Computed values

DFT-LDA run on hcp Mg (space group P63/mmc), at 0.5 GPa finished: mean atomic volume = 21.3 Å3/atom; vs experiment: Mg (P63/mmc) at ambient pressure: volume 23.79 Å³/atom (diffraction)
GGA-PBE run on TaTiC2 (space group P-4m2) finished: mean atomic volume = 13.7 Å3/atom
SevenNet-0 (machine-learned potential) run on W2CoNi (space group Pmmm) finished: mean atomic volume = 13.3 Å3/atom
r²SCAN run on B2NP (space group P3m1), at 1.5 GPa finished: mean atomic volume = 8.7 Å3/atom